Simulation summary

zirconium boride, slab model of the (112̄0) surface, ~8 Å thick, outermost Zr replaced by Hf by WC => electron work function 4.12 eV
AlPdHf (1 1 0) in F4̄3m, no. 216, 8.7 Å thick layer by AM05 (remark: doubtful: it includes the strain energy of another functional's geometry) => surface energy per unit area 1.78 J m-2
In₄As₃N in P4̄3m, no. 215 by PET-MAD-S 1.6 (machine-learned potential) => volume 24.6 A^3/atom
Zn₃Cd₃SSe₅ in P3m1, no. 156 by GGA-PBEsol => lattice parameter a 4.092 Å, unit cell dimension c 20.42 Å
titanium orthosilicate in Cmmm, no. 65 by HSEsol => computed minimum direct band gap 2.593 eV
PbSnPBr in P2/m, no. 10 by GGA-PBEsol => lattice parameter a 7.178 Å, b-axis lattice constant 4.172 Å, unit cell dimension c 7.699 Å, volumetric mass density 6.628 g cm⁻³, nearest-neighbor distance averaged over all atoms 2.905 Å, angle between the a and c axes of the conventional cell 108.3 degrees
TlRbO in P4/nmm, no. 129, N substitutional on O (N_O), sublattice concentration 1/8 by PBE+D4 => maximum site-projected spin moment 0.796 μB
ordered Ga₀.₈Al₀.₂As in Cm, no. 8, neutral vacancy on the As sublattice (V_As) (site 3 of 5), 30-atom simulation cell by PBE+D3 (remark: doubtful) => cell spin magnetic moment 0.246 μB, maximum site-projected spin moment 0.078 μB
WTeMoO₉ in P3m1, no. 156 by GGA-PBE (remark: doubtful: the cell and its end members may not have kept one structure) => mixing energy relative to W₂MoO₉ and Te₂MoO₉ in the P3̄m1 structure -25.68 meV atom⁻¹
Al₂GaN₃ (112̄0) in P3m1, no. 156, 6.2 Å thick layer by GGA-PBEsol => surface energy per unit area 2.24 J m-2
W2MoS4Se2, sheet by WC (remark: doubtful: it includes the strain energy of another functional's geometry) => E_f -0.83 eV atom⁻¹
Ni₃Fe₂Mn (0 0 1) in P2/m, no. 10, 12.2 Å thick layer by WC (remark: doubtful: it includes the strain energy of another functional's geometry) => surface energy per unit area 2.53 J m-2
B1 magnesia (1 1 0), 6.0 Å thick layer by PBE0@PBE => computed minimum direct band gap 4.278 eV [measured: bulk MgO (rock salt, Fm-3m): band gap = 7.7 eV]
alpha-tungsten monoboride (1 1 0), 4.4 Å thick layer by r²SCAN => electron work function 4.67 eV
ZnIr₂B₂ in I4/mmm, no. 139 by MACE-MPA-0 (machine-learned potential) => volume 11.3 A^3/atom [measured: volume = 11.08 Å³/atom (diffraction)]
ZnHg₂S₂Se in P3m1, no. 156, neutral vacancy on the Se sublattice (V_Se), 24-atom supercell, referenced to the pure elements by PET-OMat-S+D3(BJ) (machine-learned potential) => ΔE_f 1.07 eV
BiPTa₂O₄S₄ in Cm, no. 8, 2D form, 2 layers thick by rev-vdW-DF2 (remark: doubtful) => IP 6.14 eV
ordered Hf₀.₇₅Ti₀.₂₅S₂ in P2/m, no. 10 by PBE+D3(BJ) (remark: doubtful) => effective mass of electrons 0.67 m₀
HfZrC2 in R-3m, neutral Zr-on-Hf antisite, 28-atom cell by GGA-PBEsol => average outward movement of the atoms coordinating the defect site 0.012 Å, maximum change in position of a host atom 0.012 Å
MoTe2 in P21/m, neutral C interstitial, 24-atom cell, from the pure elements by rVV10 => ΔE_f 2.09 eV
Ge2SSe in Pmn21, Ga substituting for Ge (next to 3 S), 1 in 16 by LDA (remark: doubtful: it includes the strain energy of another functional's geometry) => ΔE_sub 0.13 eV
AlGa₂N₃ in P3m1, no. 156, C substitutional on N (C_N) (site 1 of 6), 16.7% C doping by rSCAN (remark: doubtful) => computed max. energy gap near E_F 0.852 eV [measured: AlGa2N3 (alloy, P63mc): band gap = 4.09 eV (film, photoluminescence peak)]
rhombohedral BFO in R3c, no. 161, neutral interstitial O (Oᵢ), 30-atom simulation cell by GGA-PBE => cell spin magnetic moment 0.003 μB, maximum site-projected spin moment 3.690 μB
InZnNiLu (1 1 0) in F4̄3m, no. 216, 4.6 Å thick layer by PET-OMat-S (machine-learned potential) => surface energy per unit area 0.91 J m-2
ordered BaSe₁.₅S₀.₅ in Pc, no. 7 by MACE-MPA-0+D3(BJ) (machine-learned potential) => volume 32.0 A^3/atom
metallic lead, slab model of the (0001) surface, ca. 12 Å thick by PW91 (remark: doubtful) => DOS near E_F (about ±0.2 eV) 0.605 states/eV per atom
magnesium tin nitride (112̄0) in P3m1, no. 156, 5.2 Å thick layer by GGA-PBE => nearest-neighbor distance averaged over all atoms 2.021 Å, slab thickness between the outermost nuclei 3.499 Å, minimum interatomic distance 1.967 Å
NbSiC2 in R3m, neutral C vacancy (next to 1 Nb and 3 Si), 28-atom cell, from the pure elements by PET-OMAD-S (machine-learned potential) => ΔE_f 1.38 eV
ordered CdSe₀.₅S₀.₅ in P4̄m2, no. 115, neutral vacancy on the Se sublattice (V_Se) (site 2 of 2), 24-atom supercell, referenced to the pure elements by MS2 (remark: doubtful: it includes the strain energy of another functional's geometry) => ΔE_f 2.39 eV
tungsten dinitride (112̄0) in P6₃/mmc, no. 194, 5.8 Å thick layer by GGA-PBEsol => nearest-neighbor distance averaged over all atoms 1.568 Å, slab thickness between the outermost nuclei 4.315 Å, minimum interatomic distance 1.318 Å
BiSb₃Te₆ in Cm, no. 8, 2D form, 2 layers thick by SevenNet-0+D3(BJ) (machine-learned potential) => cleavage energy E_cl 0.43 J m-2
Ba2ZrTiO6 in Fm-3m by GGA-PBEsol => volume 13.5 A^3/atom